DFT results

PBE0@PBE predicts that 3R-WS2 in R3m (-4.5% biaxial strain in the (0001) plane, other dimensions held) has a theoretical band gap of 1.99 eV. As measured, unstrained WS2 (3R, R3m) has an optical gap of 2.07 eV.

MACE-MPA-0 (machine-learned potential) gives Mo₃Pd in Pm3̄m, cubic a shear modulus (Hill average) of 55.82 GPa, a Young's modulus (Hill average) of 155.3 GPa, an elastic constant C11 of 277.9 GPa, an elastic constant C12 of 216.4 GPa, an elastic constant C44 of 83.12 GPa and a Poisson's ratio (Hill average) of 0.391.

PET-MAD-S 1.6 (machine-learned potential) predicts that Sn2ZnTe3 in P-3m1 has an energy of formation of -0.26 eV/atom.

DFT-PBEsol predicts that In3GaP4 in Amm2 has a hole mass (harmonic mean over directions) of 0.141 m_e.

DFT-PBEsol predicts that dhcp Cu (uniaxial strain ε = +1.5% along [112̄0]) has a volume of 11.4 Å³/atom. In experiments on unstrained Cu (Fm-3m), the volume is 11.81 Å³/atom (diffraction).

CHGNet 0.3.0 (machine-learned potential) predicts that orthorhombic NiSi in Pnma, orthorhombic (+0.8% equibiaxial strain in (001)) has an energy relative to the unstrained cell of 0.465 meV/atom and a mean in-plane stress, positive in tension of 0.610 GPa.

DFT-PBEsol gives Hf₂SnO₆ in P3̄m1, trigonal an energy of formation of -2.83 eV/atom.

PW91 gives Cd₄N in Pm3̄m, cubic a theoretical band gap of 0.00 eV.

DFT-PBE gives ordered In₀.₈₇₅Ga₀.₁₂₅As in Pm, monoclinic (-2.25% equibiaxial strain in (001)) a volume of 28.3 Å³/atom.

PET-OMat-S (machine-learned potential) gives Zr2SnPtS8 in C2/c a bulk modulus of 35 GPa.

DFT-PBE gives MgB₂ZrO₆ in R3̄, rhombohedral a mean electron mass of 2.57 m_e.

DFT-HSE06 gives a free-standing 2D crystal of BiSbS₃ (at the lattice parameters of BiSbSe₃) (remark: doubtful) an ionization energy of 6.57 eV.

PBE+D3(BJ) predicts that InGa3N4 in P3m1 (-3% uniaxial strain along [0001], other dimensions held) has a mean electron mass of 0.14 m_e.

DFT-PBEsol predicts that argutite (GeO₂) (uniaxial strain ε = +2% along [100]) has a volume of 9.5 Å³/atom. As measured, unstrained GeO2 (P42/mnm) has a volume of 9.20 Å³/atom (diffraction).

Stillinger-Weber (force field) predicts that Hg5STe4 in R3m has a shear modulus (Hill average) of 15.63 GPa, a Young's modulus (Hill average) of 42.17 GPa, an elastic constant C11 of 69.89 GPa, an elastic constant C12 of 36.76 GPa, an elastic constant C13 of 33.34 GPa and an elastic constant C33 of 71.68 GPa.

DFT-PBE gives Cd2MgSSe2 in I-4m2 an energy of formation of -0.84 eV/atom.

DFT-PBEsol gives alpha-Si3N4 in P31c (-1.5% uniaxial strain along [11-20]) a mean electron mass of 0.69 m_e. Experiment gives Si3N4 (amorphous) an electron mass of 0.5 m_e (film, approximate value).

r2SCAN+rVV10 gives a sheet of GaS a theoretical band gap of 2.87 eV.

DFT-PBEsol predicts that ordered Si₀.₅Ge₀.₅ in P2₁, monoclinic has a shear modulus (Hill average) of 53.84 GPa, a Young's modulus (Hill average) of 128.0 GPa, a Poisson's ratio (Hill average) of 0.189, a Vickers hardness (empirical estimate) of 8.130 GPa and a longitudinal speed of sound in a polycrystal of 5.640 km/s.

DFT-r2SCAN predicts that ordered Zr₀.₂₅Ti₀.₇₅N in Cmmm, orthorhombic (+0.8% equibiaxial strain in (001)) has a longest distance from Ti to its first shell of neighbours of 2.186 Å and a strain normal to the (001) plane of -0.506 %.

GFN1-xTB (tight binding) gives SnSi₅Ge₆ in P3m1, trigonal a volume of 23.9 Å³/atom.

DFT-PBE gives AlB₃N₄ in P3m1, trigonal a volume of 7.1 Å³/atom.

SevenNet-l3i5 (machine-learned potential) gives SiC₃O₈ in P3m1, trigonal (remark: doubtful: it relaxed to a cell whose proportions differ from the given one's by over 8%; without LO-TO splitting) a top optical phonon of 1782 cm-1.

r2SCAN+D3(BJ) predicts that Mg₂CdSn₅O₈ in Pm, monoclinic has an energy of formation of -1.67 eV/atom.